Computed values

Formula, Space group, Method, Volume [Å³ per atom], experiment
KCr(SO₄)₂ (potassium chromium(III) sulfate), "P3̄, no. 147", r2SCAN+U, 13, -
CoFeTa4O12, Cmmm, r2SCAN+U, 12, -
BiO2, Pnna, DFT (r2SCAN), 15, "BiO2 (P21/m): volume = 23.80 Å³/atom (298 K, diffraction)"
BaAl₂Se₄, "Cccm, no. 66", r2SCAN+rVV10, 29, -